Computed values

Crystal	Theory	Hill-averaged shear modulus G_H [GPa]	Isotropic Young's modulus in the Voigt–Reuss–Hill (VRH) scheme [GPa]	Elastic tensor component C11 [GPa]	Elastic tensor component C12 [GPa]	Elastic tensor component C13 [GPa]	Elastic tensor component C33 [GPa]	experiment
AlB2-type zirconium diboride	PET-OMat-S (machine-learned potential)	223.4	504.3	529.5	38.11	123.9	408.8	shear modulus 225 GPa (ceramic), Young's modulus 503 GPa (297 K), C11 567.8 GPa (single crystal, 300 K), C12 56.9 GPa (single crystal, 300 K), C13 121 GPa (hexagonal), C33 436 GPa (hexagonal)